Calculated properties

formula  symmetry  system  observed  method  remark  result
cubic BaSi₂  -  biaxially strained by +2.4% in the (001) plane  unstrained BaSi2 (P-3m1): volume = 25.20 Å³/atom (diffraction)  PBEsol+D3(BJ)-ATM+SOC  -  atomic volume 24.4 Å^3/atom
Pd₂CuSn₄  R-3m, #166  3 GPa  -  HISS  -  atomic volume 20.0 Å^3/atom
MgHg3SSe2Te  Cm  +1.2% biaxial strain in the (100) plane  -  DFT (PBEsol)  without LO-TO splitting  highest Γ-point phonon frequency 314 cm⁻¹
ordered Mg₀.₄Cd₀.₆Te  I-4m2, #119  uniaxial strain ∥ [100]: +0.8%  -  DFT (PBEsol)  -  wavenumber of the lowest-lying optical phonon at the Brillouin zone centre (negative if imaginary) 28.29 cm⁻¹
alpha-cristobalite SiO₂  -  uniaxial strain ∥ [001]: +3%  unstrained SiO2 (P42/mnm): optical gap = 8.75 eV (single crystal, 290 K, optical absorption threshold)  HSEsol  -  computed direct band gap 7.345 eV
TiNbSn₂As₂  P4mm, #99  -  -  BEEF-vdW  -  density of states within about 0.2 eV of the Fermi energy 0.373 states/eV per atom
MoAl₃Cu₂  P4/mmm, #123  -  -  LAK  doubtful: it includes the strain energy of another functional's geometry  formation energy from the elements -0.12 eV atom⁻¹
LaYRuPd  F-43m, #216  -  -  DFT (PBEsol)  -  formation energy from the elements -0.45 eV atom⁻¹
MnGaSn  I4mm, #107  biaxially strained by +0.5% in the (001) plane  -  HSE06 hybrid DFT  -  atomic volume 20.2 Å^3/atom
Co₂Si  Fm-3m, #225  +2% biaxial strain in (001), no Poisson relaxation  -  DFT (PBEsol)  without LO-TO splitting  highest Γ-point phonon frequency 407 cm⁻¹
TaSi2  Fddd  +2.25% shear strain between [100] and [001]  -  SevenNet-0 (machine-learned potential)  -  wavenumber of the lowest-lying optical phonon at the Brillouin zone centre (negative if imaginary) 94.30 cm⁻¹
ordered Cs₀.₂₅K₀.₇₅Cl  Cmmm, #65  biaxially strained by +4.5% in the (010) plane  -  HSE06 hybrid DFT  -  computed direct band gap 5.963 eV; E(ε) − E(0) 13.92 meV per atom; mean in-plane normal stress in the tension-positive convention 1.237 GPa
Pd₃Rh  Pm-3m, #221  -  -  DFT (PBEsol)  without LO-TO splitting  highest Γ-point phonon frequency 234 cm⁻¹
Ti₂TaSn  Cmcm, #63  -  -  DFT-LDA  -  density of states within about 0.2 eV of the Fermi energy 0.882 states/eV per atom
Bi₁₂SnO₂₀  I23, #197  uniaxial strain ∥ [111]: -3.6%  -  HISS  -  atomic volume 16.0 Å^3/atom
SrCuSF  P4/nmm, #129  -  -  optB88-vdW  -  formation energy from the elements -2.29 eV atom⁻¹
Sc3ZnAl3Ge2  P-62m  -  -  PET-OMAD-S (machine-learned potential)  -  G_H 25.50 GPa; modulus of elasticity (Hill average) 69.67 GPa; elastic stiffness c11 113.9 GPa; elastic stiffness c12 102.3 GPa; elastic stiffness c13 45.51 GPa; elastic stiffness c33 167.1 GPa
Nb5Ag  Cmmm  -3% uniaxial strain along [100]  -  DFT (PBEsol)  -  atomic volume 17.2 Å^3/atom
NaCaAlH₆  F-43m, #216  -  -  DFT (PBEsol)  without LO-TO splitting  highest Γ-point phonon frequency 1535 cm⁻¹
K₂AcAlSe₄  P2/m, #10  -  -  r2SCAN meta-GGA  -  m_e* 0.23 m0
ordered Zn₀.₅Cd₀.₅Se₀.₇₅Te₀.₂₅  Pm, #6  -  -  HSE06 hybrid DFT  -  computed direct band gap 1.123 eV
ordered ZnS₀.₂₅Se₀.₇₅  P3m1, #156  1.5 GPa  -  DFT (PBEsol)  -  wavenumber of the lowest-lying optical phonon at the Brillouin zone centre (negative if imaginary) 42.09 cm⁻¹
Cu3Au-type VPt₃  -  uniaxial strain ∥ [111]: -1%  unstrained VPt3 (Pm-3m): saturation moment per atom = 0.025 μB (4.2 K, high-field magnetization to 150 kOe)  LAK  doubtful  magnetic moment 0.36 μ_B/atom
ordered Mg₀.₂₅Cd₀.₂₅Zn₀.₅Se  R3m, #160  -  -  r2SCAN meta-GGA  -  wavenumber of the lowest-lying optical phonon at the Brillouin zone centre (negative if imaginary) 33.07 cm⁻¹; ε_∞ (isotropic average) 5.846; polarization-averaged long-wavelength refractive index 2.418
ordered Sn₀.₄Si₀.₆  R3m, #160  -  -  rev-vdW-DF2  -  formation energy from the elements 0.16 eV atom⁻¹
MgZr₃  Pmm2, #25  -  -  EAM (force field)  -  atomic volume 22.5 Å^3/atom
NaTlSeS₂  Cc, #9  -  -  r2SCAN meta-GGA  -  hole conductivity effective mass (directional harmonic mean) 1.707 m0; G_H 8.80 GPa; modulus of elasticity (Hill average) 22.90 GPa; highest zone-center phonon frequency of the computed cell 459.7 cm⁻¹; ΔE_mix vs. Cm NaTlS₃ and Cm NaTlSe₃ 13.55 meV per atom; Poisson's ratio (Voigt–Reuss–Hill average) 0.302
Ba₂OsBiO₆  R-3, #148  1.5 GPa  -  r2SCAN+rVV10  not the ground state  atomic volume 15.1 Å^3/atom
HfTaRh₆  P4/mmm, #123  -  -  BLYP  -  atomic volume 15.7 Å^3/atom
HfMoGa  P4/nmm, #129  -  -  TM  -  atomic volume 17.2 Å^3/atom
ordered PtGe₀.₅Si₀.₅  Cm, #8  in the Sn₂GeSi lattice  -  HSE06 hybrid DFT  -  computed energy gap 0.00 eV
TiAu₅  Cmmm, #65  -  -  HSE06 hybrid DFT  without LO-TO splitting  highest Γ-point phonon frequency 205 cm⁻¹